At the PBE+U level, AuVF4 (space group Pmmn) shows a magnetization M of 0.0 μB/atom.
According to r2SCAN, Co3Pd (space group Imm2) (spins ferromagnetic) has a density of electronic states g(E) within roughly 0.4 eV on either side of the Fermi level of 0.804 states/eV per atom, a spin polarization P close to the Fermi level of -69.42 % and a highest spin moment of any atom of 2.049 Bohr magnetons.
At the PET-MAD-S 1.6 (machine-learned potential) level, α-Si3N4 (space group P31c) shows a second-order elastic constant C44 of 131.4 GPa.
At the MS2 level, Pt4Pd2GeSi2 (space group Immm) (+3% uniaxial strain along [010], other dimensions held) shows a density of electronic states g(E) within roughly 0.2 eV on either side of the Fermi level of 0.322 states/eV per atom.
According to PBE, CaF2 (space group Fm-3m) (+1% biaxial strain in the (001) plane) has a mean atomic volume of 14 Å3/atom. In the lab, unstrained CaF2 (Fm-3m) shows a volume of 13.50 Å³/atom (100 K, diffraction).
At the PBE level, LiAlO2 (space group R-3m) shows a lowest optical phonon frequency at Γ (imaginary shown as negative) of -221.8 cm-1, a one-third of the trace of the high-frequency dielectric tensor of 3.029, an orientationally averaged refractive index in the long-wavelength limit of 1.740 and a double refraction (ne − no) of -0.087. As measured, LiAlO2 (orthorhombic, Pna21) has a refractive index of 1.604 (at 589 nm, least principal value).
According to LDA, MnBiTe3 (space group C2/m) (remark: doubtful) has a density of electronic states g(E) within roughly 0.2 eV on either side of the Fermi level of 0.249 states/eV per atom.
According to PBEsol, Hg4SeTe2S (space group Aem2) (biaxially strained by -1.5% in the (001) plane) has a longest Te–neighbour distance in the first coordination sphere of 2.811 Å and a relative change in the (001) interplanar spacing of 2.172 %.
At the PBEsol level, LiIrIn2 (space group Fm-3m) shows a lattice parameter along the a axis of 6.439 Å, a density ρ of 10.67 g/cm^3 and a mean nearest-neighbor separation of 2.788 Å. Experiment gives LiIrIn2 (Fm-3m) a = 6.464 Å (diffraction).
According to LDA, SrAgAs (space group P63/mmc) (under uniaxial strain of +2.4% in the [1-100] direction, other dimensions fixed) (remark: doubtful: differences from other cells or methods may come from unequal k-meshes, smearings or other settings; without LO-TO splitting) has a highest optical phonon frequency at Γ of 178 cm-1.
According to PET-MAD-S 1.6 (machine-learned potential), WAl3 (space group I4/mmm) has a lowest optical phonon frequency at Γ (imaginary shown as negative) of 186.9 cm-1.
According to PET-MAD-S 1.6 (machine-learned potential), rocksalt ZrN (+1.5% biaxial strain in (001), no Poisson relaxation) has a strain energy of 9.012 meV/atom and a direction-averaged in-plane stress σip (positive for tension) of 7.605 GPa.